Calculated properties

| Compound | Space group | System | expt. | Functional | Remark | Result |
|---|---|---|---|---|---|---|
| W2Ru5Ir | I4/mmm | - | - | r²SCAN | - | density of states within about 0.4 eV of the Fermi energy 0.742 states/eV per atom |
| Cu2TlAlSe4 | #82 | - | - | HSE | - | calculated maximum gap around the Fermi energy 0.861 eV; calculated occupied-unoccupied gap 0.741 eV |
| Y15ScSi16 | #42 | - | - | GAM | - | density of states within about 0.4 eV of the Fermi energy 0.519 states/eV per atom |
| Sc3Co2Al4 | P-6 | Sn substituting for Al (8-fold site), 1 in 12 | - | DFT-LDA | - | density of states within about 0.4 eV of the Fermi energy 0.570 states/eV per atom; total magnetic moment per cell 0.001 Bohr magnetons; largest atomic spin magnetic moment 0.001 Bohr magnetons |
| HfZr3S8 | - | Te_{S} center (next to 3 Zr) in a sheet, 1 in 24 | - | r²SCAN | - | conduction band minimum below the vacuum level 5.2 eV |
| Pd5Cd | #12 | - | - | GGA-PBEsol | - | bulk elastic modulus 180 GPa |
| CaFeNiSi2 | #119 | Mo_{Fe} center, 1 in 5 | - | r²SCAN | - | density of states within about 0.4 eV of the Fermi energy 0.496 states/eV per atom |
| LaB3O6 (lanthanum metaborate) | #15 | - | b = 8.172 Å (structure refinement in I2/c, on the paper's own axes) | HSE | - | unit cell dimension a 9.973 Å; cell length b 8.169 Å; lattice parameter c 6.535 Å |
| Ca2Au3InAl4 | #115 | neutral v_{Au} center (4-fold site), 30-atom cell | - | HSE | - | density of states within about 0.4 eV of the Fermi energy 0.365 states/eV per atom |
| La2Rh4AgSb3 | #115 | neutral v_{La} center, 30-atom cell | - | HSE | - | density of states within about 0.4 eV of the Fermi energy 0.462 states/eV per atom |
| ScHfSn(1 0 0) surface | #129 | 6.3 Å film | - | HISS | doubtful: it includes the strain energy of another functional's geometry | surface energy 1.7 J m-2 |
| MgZn5S3Se3 | #8 | - | - | HSE | - | unit cell dimension a 14.65 Å; cell length b 3.960 Å; lattice parameter c 9.438 Å |